{"compound": "AlN", "system": "(0001)-plane biaxial strain: +1%", "method": "HSE06", "calculated band gap [eV]": 5.2, "expt.": "unstrained AlN (adamantine, P63mc): band gap 6.2 eV (300 K)"}
{"compound": "Ga4PBi2Sb", "space_group": "I-42m", "system": "+3% uniaxial strain along [001]", "method": "PET-MAD-S 1.6 (machine-learned potential)", "volume [Å³ per atom]": 28}
{"compound": "W2CrMoO12", "space_group": "#44", "method": "PBEsol", "remark": "doubtful", "mean electron mass [electron masses]": 8.89}
{"compound": "Si2GeO6", "space_group": "#5", "method": "PBEsol", "mean electron mass [electron masses]": 0.52}
{"compound": "ordered In0.375Ga0.375Al0.25N", "space_group": "#8", "system": "(100)-plane biaxial strain: -3%", "method": "GFN1-xTB (tight binding)", "volume [Å³ per atom]": 14}
{"compound": "KLaZr2O6", "space_group": "#225", "method": "r²SCAN", "remark": "doubtful: it includes the strain energy of another functional's geometry", "energy relative to the Pmma structure [meV/atom]": 128.7}
{"compound": "LaPd2As2", "space_group": "#139", "system": "(001)-plane biaxial strain: +1.5%", "method": "PBEsol", "calculated band gap [eV]": 0.0, "expt.": "unstrained LaPd2As2 (ThCr2Si2 type, collapsed tetragonal, I4/mmm): band gap 0 eV (a metal, no gap)"}
{"compound": "α-SnS", "system": "ε_biax = +2.4% in the (100) plane, all other strains zero", "method": "HSE06@PBE", "calculated band gap [eV]": 1.7, "expt.": "unstrained SnS (orthorhombic (GeS-type, Pnma)): band gap 1.09 eV (single crystal, 300 K, optical absorption)"}
{"compound": "ordered Cd0.5Zn0.5Te", "space_group": "#115", "method": "PBE", "remark": "doubtful", "mean electronic relative permittivity": 9.368, "long-wavelength refractive index (mean over directions)": 3.061}
{"compound": "cubic SrSnO3", "space_group": "Pm-3m", "method": "GW (G₀W₀@PBE)", "calculated band gap [eV]": 2.3, "expt.": "SrSnO3 (perovskite, Pnma): optical gap 4.06 eV"}
{"compound": "SnHfGe2", "space_group": "#115", "method": "PET-OMat-S (machine-learned potential)", "shear modulus (Hill average) [GPa]": 6.57, "Young's modulus (Hill average) [GPa]": 18.91, "elastic constant C11 [GPa]": 65.84, "elastic constant C12 [GPa]": 40.36, "elastic constant C13 [GPa]": 48.46, "elastic constant C33 [GPa]": 72.28}
{"compound": "Cs2LiSbI6", "space_group": "Fm-3m", "system": "+0.75% biaxial strain in the (001) plane", "method": "SevenNet-0 (machine-learned potential)", "energy relative to the unstrained cell [meV/atom]": 0.285, "mean in-plane stress, positive in tension [GPa]": 0.133}
{"compound": "ordered YTa0.5Nb0.5O4", "space_group": "#3", "method": "PBE", "shortest distance from Nb to its first shell of neighbours [Å]": 1.863, "longest distance from Nb to its first shell of neighbours [Å]": 1.991}
{"compound": "LiScO2", "space_group": "#92", "method": "PBEsol", "density [g/cm³]": 2.732, "mean distance to the nearest neighbour [Å]": 1.957, "lattice constant a [Å]": 5.571, "lattice constant c [Å]": 6.571, "mean distance from the Sc site to its 4 nearest neighbours [Å]": 1.972}
{"compound": "ordered CuIn0.25Ga0.75O2", "space_group": "#164", "system": "(0001)-plane biaxial strain: -1.5%", "method": "SevenNet-l3i5 (machine-learned potential)", "energy relative to the unstrained cell [meV/atom]": 3.888, "mean in-plane stress, positive in tension [GPa]": -3.519}
{"compound": "VTiN2", "space_group": "P-3m1", "method": "LDA", "net moment [μB per atom]": 0.0}